First-principles data

Task: estimate the the Bethe-Salpeter equation (on r2SCAN's bands) result for Ba8Zr3Sb4O24 (I4/mmm).
Answer: binding energy of the lowest singlet exciton by the Bethe-Salpeter equation 0.375 eV, total oscillator strength of the first bright exciton 0.20 per nm³ and best-polarised oscillator strength of the first bright exciton 0.3 per nm³

Task: estimate the a fit to the RPA's screening (on r2SCAN's bands) result for CuIn$_5$S$_8$ (F$\bar{4}$3m).
Answer: inverse range of the screening 1.27 Å⁻¹

Q: What does rev-vdW-DF2 give for α-NaFeO2-type SrHfN2 (R-3m)?
A: The net moment is 0.00 μB per atom.

Task: estimate the r2SCAN+rVV10 result for tetradymite-type Bi$_2$Te$_2$Se (R$\bar{3}$m).
Answer: net moment 0.00 μB per atom

Q: What does r2SCAN meta-GGA give for Zn2TeS (Cm)?
A: The bulk modulus is 61 GPa.

Q: What does r2SCAN meta-GGA give for a (100) slab of CuHgInTe$_3$ (C222$_1$)?
A: The ionization potential is 4.67 eV.

Measurements on Ca5Ga2As6 (Pbam) find a volume of 23.90 Å³/atom (diffraction).
Task: estimate the r2SCAN+rVV10 result for Ca5Ga2As6 (Pbam).
Answer: volume 23.6 Å³ per atom

Task: estimate the r2SCAN meta-GGA result for Zr$_2$Ti$_2$N$_3$ (C2/m).
Answer: density 6.17 g/cm³, energy above competing phases -19 meV/atom, cohesive energy 6.78 eV/atom and states at Fermi level 0.47 per eV per atom

Task: estimate the r2SCAN meta-GGA result for TaNb$_2$B$_2$ (P4/mbm).
Answer: volume 12.7 Å³ per atom

Task: estimate the r2SCAN+rVV10 result for Ba$_8$P$_5$Br (I$\bar{4}$).
Answer: net moment 0.00 μB per atom

Task: estimate the r2SCAN meta-GGA result for a (111) slab of MnFe$_6$Ge (Cmmm).
Answer: surface energy 2.30 J/m²

Q: What does r2SCAN meta-GGA give for DySbO$_4$ (P$\bar{1}$) (remark: 4f moments left out)?
A: The net moment is 0.00 μB per atom.

Q: What does optB86b-vdW give for hafnium silicon telluride (P4/nmm)?
A: The net moment is 0.00 μB per atom.

Q: What does isotropic Eliashberg theory in r2SCAN give for YMgZn$_4$ (P6/mmm)?
A: The superconducting temperature by isotropic Eliashberg theory in r2SCAN is 1.2 K.

Q: What does r2SCAN meta-GGA give for V6MnGa (Pm-3)?
A: The shear modulus is 97 GPa and the Young's modulus is 244 GPa.

Task: estimate the r2SCAN meta-GGA result for AgZn$_2$GaSe$_4$ (I$\bar{4}$2m).
Answer: lattice thermal conductivity in its best direction at 300 K by the Boltzmann equation in r2SCAN 3.20 W/(m K)